Cu(C4H4N2)(SCN) (P21): theory against experiment

### Volume
| source | value | notes |
|---|---|---|
| measured | 12.08 Å³/atom | 293 K, diffraction |
| r2SCAN+D3(BJ) | 11.15 Å³/atom | calculated |
| r2SCAN+rVV10 | 11.1 Å³/atom | calculated |
| PET-MAD-S 1.6+D3(BJ) (machine-learned potential) | 11.4 Å³/atom | calculated |
| CHGNet 0.3.0+D3(BJ) (machine-learned potential) | 10.55 Å³/atom | calculated |
| PBE+D3 | 11.53 Å³/atom | calculated |
| PBE+D3(BJ) | 11.36 Å³/atom | calculated |